Calculated properties

| Formula | Space group | Case | Theory | Bulk elastic modulus [GPa] | measured |
|---|---|---|---|---|---|
| Hg$_3$MgSe$_2$Te$_2$ | R3m | - | PET-OMat-S (machine-learned potential) | 37 | - |
| yttrium scandium gallium carbide (YSc$_2$GaC) | P4/mmm | in the YSc$_2$AlC lattice | DFT-HSE06 | 92 | - |
| barium chromium selenide (BaCrSe$_3$) | Pm-3m | in the BaMoSe$_3$ lattice | PET-OMat-S (machine-learned potential) | 44 | - |
| Zn2AlNO2 | Cmc21 | - | SevenNet-0+D3(BJ) (machine-learned potential) | 151 | - |
| Sc5S6 | C2/m | - | PET-OMat-S (machine-learned potential) | 80 | - |
| lanthanum iron oxide (LaFeO$_3$) | Imma | - | PET-OMat-S (machine-learned potential) | 154 | LaFeO3 (Pnma): bulk modulus 172 GPa (high-pressure diffraction) |
| intermetallic SrPd$_5$ | F-43m | - | DFT-HSE06 | 109 | - |
| Ti2ZrC | P63/mmc | - | DFT-r2SCAN | 127 | - |